DFT results

Formula	Space group	System	experiment	Functional	Remark	Cell volume per atom [Å³/atom]
tetragonal CHf2N	I41/amd	-	-	r2SCAN	-	12.0
TiNbO4	I-4m2	-	-	PBEsol	-	12.1
trigonal ReS2Se4Ta2	P3m1	-	-	vdW-DF-cx	-	21.0
hexagonal C2GaInNb4	P-6m2	-1.6% (0001) biaxial strain	-	r2SCAN	-	14.9
trigonal In4SnTe7	P-3m1	-	-	vdW-DF2	-	36.4
C18H10Cl2O2Se2	P21/c	-	-	r2SCAN+D3(BJ)	-	11.3
orthorhombic InLaTe3Zn	Cmcm	-	-	r2SCAN	-	34.5
tetragonal La5PSb4	I4/mmm	-	-	r2SCAN	-	33.8
trigonal MnRh5	P-3m1	-	-	optPBE-vdW	doubtful	13.8
rhombohedral CdHg3S4	R3m	+1.2% uniaxial deformation along [11-20]	-	r2SCAN	-	26.1
wurtzite cadmium selenide	-	-	volume = 28.05 Å³/atom (diffraction)	PBEsol+D3(BJ)	-	27.1
hexagonal MnPPd	P-62m	-	-	SevenNet-l3i5 (machine-learned potential)	not the ground state	14.4
trigonal Nb2Se6Sr	P-31m	-	-	vdW-DF-cx	-	27.6
triclinic Ag5AlPd	P1	-	-	r2SCAN	-	16.5
trigonal Co5Cu4Ni	P3m1	-	-	r2SCAN	-	11.1
MgCd2Sn2Se5	R-3m	R-3m order with 20% unlike pairs	-	PBEsol	-	23.5